Compound  Symmetry  Case  Functional  Remark  Result  observed
Co1 Mn1 Ni1  P3m1  -  DFT (PBE)  -  formation energy 0.12 eV per atom  -
Ag1 F1 S1 Sr1  P4/nmm  -  DFT (PBEsol)  -  lowest optical phonon at the zone centre (negative if imaginary) 37.14 cm⁻¹  -
Ge4 S1 Se2 Te1  Pm  -2% uniaxial strain parallel to [100]  rev-vdW-DF2  -  computed band gap 0.57 eV  -
LuSi  Cmcm  -  LDA (VWN)  -  density of states within about 0.2 eV of the Fermi level 0.474 states/eV per atom; mean Fermi velocity 4.965 10⁵ m/s  -
Li2 Nb1 O6 Ta1  R3  -  hybrid DFT (HSE06)  -  computed smallest direct gap 4.932 eV  -
Cd1 Hg4 Te5  Imm2  -  DFT-LDA  -  volume 33.5 Å³ per atom  -
zinc blende MnSb  -  -  SevenNet-l3i5 (machine-learned potential)  -  formation energy 0.39 eV per atom  MnSb (hexagonal, P63/mmc): formation enthalpy = -27.2 kJ/mol (298 K)
Ge1 Pt2 Si1  Pmn21  -  DFT (PBEsol)  -  volume 15.6 Å³ per atom  -
C14 Laves phase CaLi2  P63/mmc  -  PET-OMat-S (machine-learned potential)  -  bulk modulus 13 GPa  -
C2 Nb1 Ta1  R-3m  ε_biax = +1.2% in the (0001) plane  MACE-MPA-0 (machine-learned potential)  -  volume 11.5 Å³ per atom  -
As1 Br1 Ca1 Mg1  Pmm2  -  SevenNet-0 (machine-learned potential)  without LO-TO splitting  highest zone-center phonon 270 cm⁻¹  -
Co9 Ta1 Ti1 W1  P3m1  -1.2% uniaxial strain parallel to [0001]  DFT (r2SCAN)  -  density of states within about 0.4 eV of the Fermi level 0.824 states/eV per atom; energy relative to the unstrained cell 2.582 meV/atom; uniaxial stress, positive in tension -5.836 GPa  -
Al1 Br1 N1 Na1  R3m  -  rev-vdW-DF2  -  lattice constant a 3.894 Å; lattice constant c 21.22 Å; density 2.572 g/cm³; mean distance to the nearest neighbour 2.120 Å  -
Ge1 Se1  -  nanosheet, lattice parameters set to GeS values  DFT (r2SCAN)  -  electron affinity 3.54 eV  -
Ge3 Ni3 Pt1 Si1  Pm  ε_biax = -2.4% in the (001) plane  DFT (PBE)  -  density of states within about 0.2 eV of the Fermi level 0.347 states/eV per atom  -
YPtMg  P-62m  -  PET-OMat-S (machine-learned potential)  -  elastic constant C44 37.31 GPa; Poisson's ratio (Hill average) 0.345; longitudinal speed of sound in a polycrystal 3.895 km/s; transverse speed of sound in a polycrystal 1.895 km/s; elastic Debye temperature 228.2 K  -
YZrS2  R-3m  -  WC  -  density of states within about 0.2 eV of the Fermi level 0.483 states/eV per atom; mean Fermi velocity 7.183 10⁵ m/s  -
rock-salt SnSe  Fm-3m  -  DFT (PBEsol)  -  volume 26.2 Å³ per atom  volume = 27.27 Å³/atom (diffraction)
In2Si2O7  C2/m  -  DFT (PBEsol)  -  mean distance from the In site to its 6 nearest neighbours 2.173 Å  -
CrBiMoSb3  Pm  +2.4% uniaxial strain along [100]  PW91  doubtful  volume 25.7 Å³ per atom  -
Cu1 Sb1 Sr1  P63/mmc  +2% uniaxial strain parallel to [0001]  DFT (r2SCAN)  -  energy relative to the unstrained cell 2.034 meV/atom; uniaxial stress, positive in tension 1.242 GPa  -
Mo1 O9 W2  Cmmm  -  revPBE  -  computed smallest direct gap 1.029 eV  -
Al1 Ga7 P8  P-4m2  ε_biax = -1.2% in the (001) plane  HSE06@PBE  -  computed band gap 2.12 eV  -
Pb1 Se1  -  nanosheet, uniaxial ΔL/L0 = -0.5% along the in-plane direction orthogonal to a shortest lattice vector  revPBE  -  computed smallest direct gap 1.257 eV  -
Al1 Ta1  P4/mmm  -  DFT (r2SCAN)  without LO-TO splitting  highest zone-center phonon 311 cm⁻¹  -
Cr1 O8 Ta2 Zn2  C2/c  -  DFT (r2SCAN)  -  magnetic moment 0.00 μB per atom  -
Ag1 Cr2 Te4  Fd-3m  (001) plane strained biaxially by +1%, remaining dimensions unchanged  DFT (PBEsol)  -  mean distance to the nearest neighbour 2.701 Å; shortest distance from Te to its first shell of neighbours 2.700 Å; longest distance from Te to its first shell of neighbours 2.705 Å  -
La2O2Te  I4/mmm  -  DFT (PBEsol)  -  computed band gap 2.01 eV  -
O4 Ti1 V1  -  nanosheet, uniaxial ΔL/L0 = -1.5% along the in-plane direction orthogonal to a shortest lattice vector  DFT (PBEsol)  -  density of states within about 0.2 eV of the Fermi level 0.609 states/eV per atom; spin polarisation near the Fermi level 99.80 %; largest spin moment on one atom 0.919 μB; energy relative to the unstrained cell 2.883 meV/atom; uniaxial stress, positive in tension -2.199 N/m  -
Pb1 S1  Fm-3m  lattice parameters set to PbSe values  DFT (PBEsol)  -  computed band gap 0.67 eV  unstrained Pb1 S1 (NaCl type, Fm-3m): band gap = 0.42 eV
In1 N4 Sc3  R-3m  -  PW91  -  computed band gap 0.68 eV  -
C15 HfMo2  -  +1% uniaxial strain parallel to [110]  DFT (r2SCAN)  -  density of states within about 0.2 eV of the Fermi level 0.490 states/eV per atom; energy relative to the unstrained cell 1.093 meV/atom; uniaxial stress, positive in tension 2.006 GPa  -